Calculated properties

According to DFT-PBE, IrAl3 (11-20) (space group P63/mmc, hexagonal) (6.4 Å film) has a mean distance to the nearest neighbour of 2.503 Å, a distance between the film's outermost nuclei of 4.508 Å and a shortest distance between two atoms of 2.385 Å.
According to DFT-PBE, α-cristobalite germania has a calculated band gap of 3.27 eV. Measurements on GeO2 (rutile, P42/mnm) find a band gap of 4.68 eV (10 K, optical absorption).
At the DFT-PBEsol level, a Pb dopant on a Ge site (Pb_Ge) in a sheet of GeSe (germanium selenide) (1 in 16) (remark: doubtful) shows an ionization energy of 4.27 eV.
At the DFT-PBEsol level, a (10-10)-oriented surface of MgS (magnesium sulfide) (space group P63mc, hexagonal) (10.4 Å film) shows a surface energy of 0.70 J/m2.
According to DFT-PBEsol, Pt3S2Se4 (space group C2/m, monoclinic) has a lattice constant a of 11.60 Å, a lattice constant b of 3.694 Å, a lattice constant c of 8.037 Å, a density of 9.328 g/cm³, a mean distance to the nearest neighbour of 2.454 Å and a β of the conventional cell of 93.61 °.
At the PW91 level, fluorite-type cobalt disilicide (space group Fm-3m, cubic) shows a density of states within about 0.4 eV of the Fermi level of 0.353 states/eV per atom.
According to PET-OMAD-S (machine-learned potential), TaVC2 (110) (space group P4/mmm, tetragonal) (8.7 Å film) has a surface energy of 1.42 J/m2.
According to r2SCAN+D3(BJ), In2Te5 (diindium pentatelluride) (space group Cmc21, orthorhombic) has a lattice constant a of 4.325 Å, a lattice constant b of 16.65 Å, a lattice constant c of 13.66 Å, a density of 5.857 g/cm³, a mean distance to the nearest neighbour of 2.814 Å and a mean spacing of the layers of 6.831 Å.